Simulation summary

| formula | space group | functional | average volume per atom [Å3/atom] | experiment |
|---|---|---|---|---|
| Sn2Ba | P-3m1 | LDA | 33.2 | volume 34.65 Å³/atom (293 K, diffraction) |
| Pd3Rb8Sb8 | C2/m | r2SCAN+rVV10 | 36.0 | - |